| Compound | Space group | Case | Theory | Volume [Å³ per atom] | experimental value |
|---|---|---|---|---|---|
| Cl<sub>10</sub>Sc<sub>5</sub>Y<sub>2</sub> | C2/m | - | r²SCAN | 26 | - |
| Y7As3 | P63mc | - | r²SCAN | 27 | - |
| H<sub>5</sub>Pd<sub>2</sub>Rh | I-4m2 | - | r²SCAN | 8 | - |
| ordered In<sub>0.5</sub>Al<sub>0.5</sub>S | C2/m | - | r²SCAN | 26 | - |
| C<sub>4</sub>Lu<sub>3</sub>Os | Immm | - | r²SCAN | 13 | - |
| GdH<sub>8</sub>Hf<sub>3</sub> | Pm-3m | - | r²SCAN | 9 | - |
| Cl<sub>4</sub>MnNa<sub>2</sub> | Pbam | - | r2SCAN+rVV10 | 22 | volume 22.66 Å³/atom (diffraction) |
| LuPt<sub>2</sub>Sn | P6<sub>3</sub>/mmc | - | r²SCAN | 20 | - |
| BaHf(BO3)2 | R-3c | - | r²SCAN | 13 | BaHf(BO3)2 (R3c): volume 13.00 Å³/atom (295 K, diffraction) |
| F<sub>6</sub>HgPt | R-3 | ISPIN = 1 | r²SCAN | 14 | - |
| NaCuMnS2 | P3m1 | - | r²SCAN | 18 | - |
| CuFeGe2N4 | Pc | - | HSE06 | 11 | - |
| K2MnTe2 | I-42d | - | r2SCAN+rVV10 | 35 | K2MnTe2 (Ibam): volume 36.25 Å³/atom (diffraction) |
| chalcopyrite MgP<sub>2</sub>Si | I-42d | - | r2SCANh | 21 | volume 20.65 Å³/atom (diffraction) |
| Tl7Fe2O2Cl8 | Immm | - | r²SCAN | 24 | - |
| Cs2AuAs | P3121 | - | r²SCAN | 40 | - |